PBEsol run on Ba2TiSnO6 in P4/mmm finished: atomic volume = 13 Å3/atom
CHGNet 0.3.0 (machine-learned potential) run on Sr2Mn2O5 in P4/mmm, started as P4/mmm (remark: not the ground state) finished: atomic volume = 13 Å3/atom [experiment: Sr2Mn2O5 (Pbam): volume = 12.58 Å³/atom (diffraction)]